Calculated properties

With PBEsol, we obtain for a dilute Ir solute in Ti4AlC3 [P63/mmc] a heat of solution of Ir on Al's site of 0.10 eV, a heat of solution of Ir on Al's site at saturation of 1.77 eV and a change of volume by one atom of Ir on Al's site of -4.1 Å³.
With r²SCAN, we obtain for a (111)-oriented surface of Gd3InO6 [Ia-3, cubic] an ionization potential of 5.58 eV.
With r²SCAN, we obtain for a (100)-oriented surface of Cu2ZnGeTe2S2 [C2, monoclinic] (remark: may be polar) a surface energy of 0.73 J/m².
Calculations on AgZn2InTe4 [I-4, tetragonal] with a search for surface states (r²SCAN+rVV10) yield a calculated part of the gap that surface states fill of 0.00 eV, a calculated reach of filled surface states into the gap of 0.00 eV and a calculated reach of empty surface states into the gap of 0.00 eV.
Calculations on La2C [Fd-3m, cubic] (rich: C) with r²SCAN yield a surface energy of the lowest termination of the easiest face at the C-rich limit of 0.48 J/m² and a work function of the lowest termination of the easiest face at the C-rich limit of 3.15 eV.
With HSE06, we obtain for zinc-blende GeSi [F-43m] a volume of 21.4 Å³ per atom.
With r²SCAN, we obtain for ZrTaNi6 [P-6m2] an energy of formation of -0.38 eV per atom.
With r²SCAN+rVV10, we obtain for calcium amidoborane [C2, monoclinic] an exfoliation energy of 17.4 meV/Å².
With the study of adsorption in HSE06 (starting from r²SCAN's structures), we obtain for a (010)-oriented surface of wolframite indium tantalate [P2/c, monoclinic] an adsorption energy of OH by HSE06 of 2.21 eV.
With HSE06, we obtain for K2Ba2Te2O9 [P63/mmc] a calculated band gap of 4.58 eV.
With r²SCAN, we obtain for VRhP [Pnma] a largest atomic moment of 1.66 μB, a magnetisation of 0.00 T and a lead of parallel spins over the best other order of -86 meV per magnetic atom.
Calculations on a (100)-oriented surface of Ca7Cd(O2)8 [P1, triclinic] with r²SCAN yield a surface energy of 0.56 J/m².
Calculations on BiAlTeO6 [P312, trigonal] with r²SCAN+rVV10 yield a net moment of 0.00 μB per atom.
Calculations on La36NbW5O72 [P-1] with PBEsol yield a net moment of 0.00 μB per atom.
With r²SCAN, we obtain for a Co interstitial in Pt13B2 [P-1, triclinic] a volume that one added Co atom takes up of -0.1 Å³ and a change of the cell's net moment with one Co atom added of 2.62 μB.
Calculations on Cr3C2 [Cmcm] (no spin) with r²SCAN yield a shear modulus of 155 GPa and a Young's modulus of 401 GPa. Experiment gives Cr3C2 (Cr3C2 type, Pnma) a Young's modulus of 386 GPa. Experiment gives Cr3C2 (Pnma) a shear modulus of 182 GPa (polycrystal, ultrasonic interferometry).